Q: What does DFT (r2SCAN) give for Zr2Ti2NbN5 (C2/m, No. 12) ((001) plane strained biaxially by -1%)?
A: The largest Ti–ligand distance in the first coordination shell is 2.224 angstrom and the out-of-plane strain ε⊥ for the (001) orientation is 0.683 %.

Q: What does TPSS give for AlW2Mo3 (Pm, No. 6)?
A: The N(E) within ~0.2 eV of EF is 0.546 states/eV per atom.

Q: What does GFN1-xTB (tight binding) give for ordered AlP0.5As0.5 (R3m, No. 160)?
A: The volume is 21.4 Å³/atom.

Task: estimate the MACE-MPA-0 (machine-learned potential) result for ScIn4GaN6 (C2/m, No. 12) ((001) plane strained biaxially by -1.6%).
Answer: volume 12.1 Å³/atom

Task: estimate the DFT (PBE) result for Nb2TiC3 (P-3m1).
Answer: volume 10.9 Å³/atom

Q: What does DFT (r2SCAN) give for polar orthorhombic ZrO2 (uniaxial strain ∥ [100]: -2.4%)?
A: The volume is 11.3 Å³/atom.
Experiment gives unstrained ZrO2 (Pca21) a volume of 11.28 Å³/atom (diffraction).

Task: estimate the DFT (LDA) result for ordered Hf0.5Zr0.5C (P4/mmm, No. 123) (uniaxial strain ∥ [100]: -3%).
Answer: lowest zone-centre optic mode frequency (negative when imaginary) 187.7 cm⁻¹

Task: estimate the DFT (PBE) result for In2GaAl3N6 (Cm) (-2.4% biaxial strain in the (001) plane).
Answer: largest Ga–ligand distance in the first coordination shell 2.028 angstrom and out-of-plane strain ε⊥ for the (001) orientation 1.834 %